Computed values

With DFT (r2SCAN), we obtain for As₂CuO₇Sc (C2, monoclinic) a formation energy per atom of -1.79 eV/atom. With hybrid DFT (HSE06), we obtain for α-cesium monoantimonide a computed bandgap of 1.11 eV. Experimentally, CsSb (P212121) has a band gap of 0.8 eV. With DFT (r2SCAN), we obtain for Mn₁₂Fe₁₇ intermetallic (I-43m, cubic) a maximum on-site magnetic moment of 3.05 μB, a magnetisation μ_0M of 1.49 T, an absolute DOS spin polarization at E_F of 37 % and an energetic preference for ferromagnetism over the lowest-lying alternative ordering of -98 meV per magnetic atom. Calculations on AlCuSTe (Cc, monoclinic) with r²SCAN+rVV10 yield a lattice thermal conductivity along the most conductive direction at 300 K (BTE, r2SCAN) of 8.68 W/(m·K). Calculations on stannite-type Cu₂SiTe₄Zn with r²SCAN+rVV10 yield a formation energy per atom of -0.21 eV/atom. Calculations on pyrochlore La2Hf2O7 (Fd-3m) with DFT (LDA) yield an ε(0) of 25.3. Experimentally, La2Hf2O7 (pyrochlore, Fd-3m) has a static permittivity of 22 (298 K, approximate, 25 nm epitaxial film on Si(001), high frequency, C-V accumulation capacitance). With AMSET without the carriers' screening of phonons (r²SCAN's bands fitted to HSE06's, with spin-orbit coupling), we obtain for Ga₄Sb₂SnTe (I-42m, tetragonal) an intrinsic electron–polar-phonon scattering rate at 900 K of 14.2 per ps and a relative contribution of polar optical phonons to electron scattering in the pure crystal at 900 K of 68 %. Calculations on the barium zinc nitride Ba₂ZnN₂ (I4/mmm, tetragonal) with DFT (r2SCAN) yield an a-axis lattice thermal conductivity at 300 K (r2SCAN, phonon BTE) of 2.62 W/(m·K), a κ_L along b at 300 K (r2SCAN, phonon BTE) of 2.62 W/(m·K), a lattice thermal conductivity along the c axis at 300 K (BTE, r2SCAN) of 3.24 W/(m·K), a phonon mean free path at 50% cumulative lattice thermal conductivity at 300 K (BTE, r2SCAN) of 7.9 nm, a r2SCAN-BTE orientationally averaged lattice thermal conductivity at 300 K in the isotopically pure limit of 2.85 W/(m·K) and a four-phonon contribution to the total scattering rate of heat-carrying phonons at 300 K (BTE, r2SCAN) of 15.0 %. Calculations on the (111) surface of vanadium chromium boride V₃Cr₂B₆ (Cmmm, orthorhombic) (NSP calculation) with DFT (PBEsol) yield a work function of 4.88 eV. With DFT (r2SCAN), we obtain for the yttrium magnesium telluride Y₂MgTe₄ (Fd-3m, cubic) a lattice thermal conductivity along the most conductive direction at 300 K (BTE, r2SCAN) of 3.87 W/(m·K). Calculations on the manganese tin fluoride MnSnF₄ (P-1, triclinic) with r²SCAN+U yield a formation energy per atom of -2.67 eV/atom. With r²SCAN0, we obtain for Al₂B₂BaO₇ (R32, rhombohedral) a computed bandgap of 7.45 eV. Measurements on it find an optical gap of 6.19 eV.